Calculated properties

Task: estimate the r²SCAN+rVV10 result for SnO in Pmn21, no. 31 (+2.4% shear deformation between [100] and [001]) (remark: without LO-TO splitting).
Answer: ω_max(Γ) 527 cm^-1

Q: What does rSCAN give for TiNiCuIn in F-43m?
A: The E_form is -0.29 eV atom⁻¹.

Task: estimate the DFT-PBEsol result for ScIn2AlN4 in P2/m, no. 10.
Answer: E_form -0.68 eV atom⁻¹

Q: What does r²SCAN-L give for Lu2SiSe in R-3m, no. 166?
A: The E_form is -1.32 eV atom⁻¹.

Task: estimate the DFT (r2SCAN) result for Ni8Ga in I4/mmm.
Answer: lowest zone-centre optic mode frequency (negative when imaginary) 163.4 cm^-1

Q: What does r²SCAN+D3(BJ) give for CdAl2O4 in Pnma, no. 62 (remark: without LO-TO splitting)?
A: The ω_max(Γ) is 778 cm^-1.

Task: estimate the AM05 result for LiSr2AgO4 in P4/mmm, no. 123 ([001] axis strained by +3%, remaining dimensions unchanged).
Answer: lowest zone-centre optic mode frequency (negative when imaginary) 90.52 cm^-1

Task: estimate the AM05 result for CsTlSe in C2/m, no. 12.
Answer: E_form -0.74 eV atom⁻¹

Q: What does SCAN give for wurtzite CdS in P63mc, no. 186 (uniaxially strained by -2% along [0001])?
A: The volume is 24.9 Å3/atom.
Experimentally, unstrained CdS (P63mc) has a volume of 25.12 Å³/atom (diffraction).

Task: estimate the hybrid DFT (HSE06) result for BaFe2SbAs in I4mm.
Answer: calculated VBM–CBM gap 0.00 eV

Task: estimate the hybrid DFT (HSE06) result for LaAl4AgS8 in R3m, no. 160.
Answer: E_form -1.30 eV atom⁻¹

Task: estimate the MS-B86bl result for YCu4Al in F-43m, no. 216.
Answer: volume 14.7 Å3/atom